[LDA] Hf2SnSSe5 [Cm, No. 8] (remark: doubtful: it includes the strain energy of another functional's geometry): formation enthalpy = -0.97 eV/atom
[LDA] InAlS2Se [Cmc21, No. 36] (remark: doubtful: it includes the strain energy of another functional's geometry): formation enthalpy = -0.83 eV/atom
[r2SCAN+D3(BJ)] Sn5S8Se2 [C2/m, No. 12], isolated sheet, number of layers: 1: formation enthalpy = -0.49 eV/atom
[TM] BaCaCdPBi [Cmc21, No. 36] (remark: doubtful: it includes the strain energy of another functional's geometry): formation enthalpy = -0.84 eV/atom
[PBEsol] Sc3MoN4 [P2/c]: formation enthalpy = -1.73 eV/atom
[r2SCAN] YPdZn [P-62m, No. 189]: formation enthalpy = -0.77 eV/atom
[PBEsol] YZrB4 [P6/mmm, No. 191]: formation enthalpy = -0.87 eV/atom
[PBEsol] Sc2Ru3In [Cmmm, No. 65]: formation enthalpy = -0.35 eV/atom
[HSE06] Mn5BeTe6 [Cm, No. 8] (remark: not the ground state): formation enthalpy = -0.66 eV/atom
[LDA] In4Ga2SbP5 [C2/m] (remark: doubtful: it includes the strain energy of another functional's geometry): formation enthalpy = 0.01 eV/atom
[r2SCAN] EuZn2SiGe [Cmcm, No. 63] (remark: doubtful: it includes the strain energy of another functional's geometry): formation enthalpy = -0.43 eV/atom
[PBEsol] PuRh3 [Pm-3m, No. 221] (remark: doubtful: the reference from which the result counts may be unsound): formation enthalpy = -0.21 eV/atom [experiment: formation enthalpy -198 kJ/mol (298 K, Knudsen effusion mass spectrometry)]
[rVV10] SnZrO3 [R-3]: formation enthalpy = -2.66 eV/atom
[SevenNet-0 (machine-learned potential)] LaSbP2 [Cm, No. 8]: formation enthalpy = -0.77 eV/atom
[r2SCAN+SOC] Ba2Ag [P-3m1, No. 164]: formation enthalpy = -0.12 eV/atom
[r2SCAN] KFeO3 [R-3m]: formation enthalpy = -1.29 eV/atom
[r2SCAN] MnCo2Sn [P4/mmm, No. 123] (remark: doubtful: it includes the strain energy of another functional's geometry): formation enthalpy = -0.07 eV/atom [experiment: MnCo2Sn (Fm-3m): formation enthalpy -62.5 kJ/mol (give or take 0.029, at 298 K, by direct synthesis calorimetry)]
[HSE06] Zr3Rh2PdAl3 [P-62m] (remark: doubtful: it includes the strain energy of another functional's geometry): formation enthalpy = -1.00 eV/atom
[r2SCAN+D3(BJ)] Cd2ZnS2Te [P3m1]: formation enthalpy = -0.67 eV/atom
[r2SCAN] Zr8Ir5RhCo2 [Cm, No. 8]: formation enthalpy = -0.76 eV/atom
[LDA] V6Ga2C [I4/mmm, No. 139] (remark: doubtful: it includes the strain energy of another functional's geometry): formation enthalpy = -0.30 eV/atom
[r2SCAN] CaPtAl [Pbcm]: formation enthalpy = -1.02 eV/atom
[MACE-MPA-0 (machine-learned potential)] In4Sn4BiSb3 [P3m1]: formation enthalpy = 0.01 eV/atom
[PBEsol] CsCuBi2S4 [Cmcm, No. 63]: formation enthalpy = -0.60 eV/atom
[SCAN+rVV10] Fe5Co3Ni2 [C2/m, No. 12] (remark: doubtful: it includes the strain energy of another functional's geometry): formation enthalpy = -0.16 eV/atom
[PET-OMat-S (machine-learned potential)] GaAlBAs3 [Pm, No. 6]: formation enthalpy = -0.14 eV/atom
[r2SCAN] Li4CaSb2 [R-3m, No. 166]: formation enthalpy = -0.89 eV/atom
[r2SCAN-L] Hf3ZrIr4Ni4 [Cm, No. 8] (remark: doubtful: it includes the strain energy of another functional's geometry): formation enthalpy = -0.69 eV/atom
[r2SCAN] wurtzite InSb [P63mc]: formation enthalpy = -0.23 eV/atom [experiment: InSb (cubic, F-43m): formation enthalpy -30.5 kJ/mol (298 K)]
[N12] SrMgAg2In2 [P-3m1, No. 164] (remark: doubtful: it includes the strain energy of another functional's geometry): formation enthalpy = -0.19 eV/atom
[PBEsol] CuGaSnSiO6 [R3]: formation enthalpy = -1.79 eV/atom
[PET-MAD-S 1.6 (machine-learned potential)] Sr4S3 [R-3m]: formation enthalpy = -2.12 eV/atom